First-principles data

| Formula | Symmetry | System | Theory | Remark | Result | measured |
|---|---|---|---|---|---|---|
| FHO | P2$_{1}$2$_{1}$2$_{1}$ | - | r2SCAN+D3(BJ) | without LO-TO splitting | top optical phonon 3417 cm-1 | - |
| RuSi | P4/nmm | in the unit cell of PtSi | OFR2 | - | net moment 0.24 μB/atom | - |
| OsGe | P213 | on the lattice of OsSi | SOGGA11-X | - | theoretical smallest direct gap 2.637 eV | - |
| BaPbTe$_{2}$ | R3m | - | AK13 | - | mean electron mass 0.56 m_e | - |
| BaGe$_{2}$Pt$_{3}$ | P6/mmm | - | HSE06 | doubtful | density of states within about 0.2 eV of the Fermi level 0.542 states/eV per atom | - |
| MoPt$_{4}$ | I4/m | biaxial ε$_{∥}$ = -0.5%, (001) plane | MEAM (force field) | without LO-TO splitting | top optical phonon 193 cm-1 | - |
| CsLuSeTe | R3m | - | HSE06 | - | theoretical band gap 2.10 eV | - |
| Se$_{4}$Ta$_{3}$Te$_{4}$W | P3m1 | - | r2SCAN+rVV10 | - | density of states within about 0.4 eV of the Fermi level 0.576 states/eV per atom | - |
| Ba$_{2}$Cd$_{2}$Sr | P-3m1 | - | MACE-MPA-0 (machine-learned potential) | - | energy of formation -0.22 eV/atom | - |
| CaLaPdCu | Amm2 | - | HSE06 | without LO-TO splitting | top optical phonon 172 cm-1 | - |
| GaGeRu | F-43m | - | SCAN | - | theoretical band gap 0.00 eV | - |
| Cd$_{4}$SSe$_{2}$Te$_{3}$Zn$_{2}$ | P1 | biaxially strained by +2% in the (100) plane, cell otherwise fixed | GLLB-SC | - | theoretical smallest direct gap 1.362 eV | - |
| cubic AlH$_{6}$K$_{2}$Li | - | external pressure of 1.5 GPa | HSE06 | - | theoretical smallest direct gap 4.218 eV | - |
| CrTaW$_{2}$ | Imm2 | - | PBEsol | - | energy of formation 0.01 eV/atom | - |
| Zr4TiHfN6 | P3m1 | - | SevenNet-0 (machine-learned potential) | - | elastic constant C44 136.3 GPa; Poisson's ratio (Hill average) 0.326; longitudinal speed of sound in a polycrystal 7.132 km/s; transverse speed of sound in a polycrystal 3.622 km/s; elastic Debye temperature 531.7 K | - |
| ordered SnS$_{0.4}$Te$_{0.6}$ | Cm | - | HSE06 | doubtful | mean electron mass 0.14 m_e | - |
| Hg$_{2}$S$_{2}$Se$_{3}$Zn$_{3}$ | R3m | - | r2SCAN | - | mean electron mass 0.07 m_e | - |
| BaN$_{4}$Sn$_{2}$Sr | I-4 | - | rev-vdW-DF2 | doubtful: the cell and its end members may not have kept one structure | energy of mixing from BaSnN2 and SrSnN2 in the I-42d structure 10.78 meV/atom | - |
| wurtzite GaP | P63mc | -0.75% biaxial strain in the (11-20) plane | HSE06 | - | theoretical smallest direct gap 2.139 eV | GaP (P63mc): band gap = 2.19 eV (nanostructure, film, 10 K, photoluminescence excitation) |
| TiTa2C3 | Immm | - | SevenNet-0 (machine-learned potential) | - | lowest optical phonon at the zone centre (negative if imaginary) 83.73 cm⁻¹ | - |
| Mg2Sn3 | R-3m | - | PET-OMat-S (machine-learned potential) | - | volume 25.3 Å³/atom | - |
| CaGe$_{3}$S$_{4}$ | Pm | biaxial ε$_{∥}$ = +1.2%, (010) plane | r2SCAN+rVV10 | doubtful: this method may have relaxed the cell to another structure than the given one | volume 21.1 Å³/atom | - |
| CSi$_{6}$Sn$_{3}$ | Imm2 | external pressure of 4 GPa | r2SCAN | - | density of states within about 0.2 eV of the Fermi level 0.117 states/eV per atom | - |
| Co$_{2}$CuTi$_{3}$ | P4/mmm | biaxial ε$_{∥}$ = -1.5%, (001) plane | EAM (force field) | without LO-TO splitting | top optical phonon 278 cm-1 | - |